Computed values

Within LDA, TaPb₂BiO₆ [Fm-3m, no. 225] is found to have an atomic volume of 15.1 Å3/atom.
VTiO₄ [I-4m2, no. 119] (-3% (110) biaxial strain) was studied in PBE, where its D(E) averaged from about 0.2 eV below to about 0.2 eV above E_F equals 0.515 states/eV per atom, its spin polarization near the Fermi level equals 91.72 %, its largest local spin magnetic moment μ_spin equals 0.945 Bohr magnetons, its E_strained − E_unstrained equals 13.62 meV per atom and its average in-plane stress (tensile positive) equals -6.377 GPa.
HfWSi4 [P2/c] was studied in PBEsol, where its atomic volume equals 14.5 Å3/atom.
Within PBEsol, cubic double perovskite strontium nickel tungstate is found to have an a-axis lattice constant of 7.845 Å, a crystal density of 7.067 g/cm³ and an average nearest-neighbour interatomic distance of 2.098 Å. When Sr2NiWO6 (tetragonal double perovskite, I4/m) is measured, the density is 6.97 g/cm³ (powder, nanostructure, 292 K, X-ray density, nanocrystalline, 49 nm crystallites, XRD Rietveld refinement).
trigonal tellurium [P3₁21, no. 152] (P = 6 GPa) was studied in LDA (remark: without LO-TO splitting), where its highest Γ-point phonon frequency equals 130 cm⁻¹. In experiments on Te (crystalline tellurium, P3121) at ambient pressure, the highest zone-centre phonon is 142 cm⁻¹ (Raman scattering).
ordered HgS₀.₅Se₀.₅ [R3m, no. 160] (lattice fixed to that of Cd₂SSe) was studied in PBEsol (remark: without LO-TO splitting), where its highest Γ-point phonon frequency equals 255 cm⁻¹.
L10 FeNi [P4/mmm, no. 123] (uniaxial ε_[001] = +1.6%, ε_⊥ = 0) was studied in EAM (force field) (remark: without LO-TO splitting), where its highest Γ-point phonon frequency equals 283 cm⁻¹.
NbPb₂ScO₆ [Pmm2, no. 25] (under uniaxial strain of +0.8% in the [010] direction) was studied in r²SCAN (remark: doubtful), where its effective mass of electrons equals 1.02 mₑ.